Formula  Space group  System  Functional  Remark  Result  expt.
LiCd2AlSe4  I-4  -  r2SCAN+D4  doubtful: it includes the strain energy of another functional's geometry  energy of formation -1.00 eV/atom  -
D022 NbAl3  I4/mmm  -0.8% biaxial strain in the (110) plane  DFT-r2SCAN  -  strain normal to the (110) plane 0.209 %  -
MnN  I4/mmm  -  optB88-vdW  -  net moment 0.00 μB/atom  -
MgRuCuSi  F-43m  -  DFT-PBEsol  -  volume 13.0 Å³/atom  -
tetragonal LaRuGeN  P4/nmm, no. 129  -  PET-OMat-S (machine-learned potential)  without LO-TO splitting  top optical phonon 614 cm-1  -
VNb2CN2  I4/mmm  -  GAM  -  density of states within about 0.2 eV of the Fermi level 0.538 states/eV per atom  -
rhombohedral aluminium monotelluride (AlTe)  R-3m, no. 166  -1.5% (0001) biaxial strain  rev-vdW-DF2  -  volume 30.8 Å³/atom  -
monoclinic Pb4CdTe3Se2  C2/m, no. 12  -  BEEF-vdW  -  theoretical band gap 0.32 eV  -
monoclinic KH2I  P21/m, no. 11  -  HSE06+D3  -  volume 28.8 Å³/atom  -
trigonal BaZrV2O8  P-3m1, no. 164  -  PET-OMat-S (machine-learned potential)  -  bulk modulus 63 GPa  -
rhombohedral NaZr2BiTe2  R-3m, no. 166  pressurized to 1.5 GPa  DFT-HSE06  -  lowest optical phonon at the zone centre (negative if imaginary) 75.40 cm⁻¹  -
tetragonal Cu2ZnZrSe4  I-42m, no. 121  under +1.5% shear between [001] and [100]  DFT-r2SCAN  doubtful  mean electronic relative permittivity 8.954; long-wavelength refractive index (mean over directions) 2.992  -
SrPt3Sn2  P6/mmm  -  DFT-r2SCAN  without LO-TO splitting  top optical phonon 199 cm-1  -
tetragonal K2MgI4  I4/mmm, no. 139  -  DFT-PBEsol  -  energy of formation -1.41 eV/atom  -
cubic Ba2AuAs  Fm-3m, no. 225  -  DFT (LDA)  -  theoretical band gap 0.41 eV  -
tetragonal HfPtAgCu  I-4m2, no. 119  -  PET-MAD-S 1.6 (machine-learned potential)  without LO-TO splitting  top optical phonon 181 cm-1  -
trigonal SrFeIrSe6  P312, no. 149  -  DFT-r2SCAN  doubtful  volume 23.9 Å³/atom  -
rock-salt CdS  Fm-3m  +0.5% uniaxial strain along [111]  MS-B86bl  -  volume 20.7 Å³/atom  unstrained CdS (F-43m): volume 24.81 Å³/atom (diffraction)
rhombohedral Ti2Nb3Fe  R-3m, no. 166  -  RPA@r2SCAN  -  energy of formation 0.07 eV/atom  -
trigonal Au2Cd3  P-3m1, no. 164  -  PET-OMat-S (machine-learned potential)  -  shear modulus (Hill average) 9.66 GPa; Young's modulus (Hill average) 27.67 GPa; elastic constant C11 80.29 GPa; elastic constant C12 70.29 GPa; elastic constant C13 50.58 GPa; elastic constant C33 115.8 GPa  -
trigonal Tl2Ga2S3Te  P3m1, no. 156  pressurized to 1 GPa  evGW0@r2SCAN  -  theoretical smallest direct gap 0.703 eV  -
ZrHfNbN3  P3m1  -2.25% biaxial strain in the (0001) plane, other dimensions held  DFT-r2SCAN  -  mean distance to the nearest neighbour 2.201 Å; shortest distance from Nb to its first shell of neighbours 2.196 Å; longest distance from Nb to its first shell of neighbours 2.229 Å  -
tetragonal CsNaHgSe2  I-4m2, no. 119  -  vdW-DF-C09  -  bulk modulus 23 GPa  -
hexagonal YLuAl6  P-6m2, no. 187  -  PET-OMat-S (machine-learned potential)  without LO-TO splitting  top optical phonon 307 cm-1  -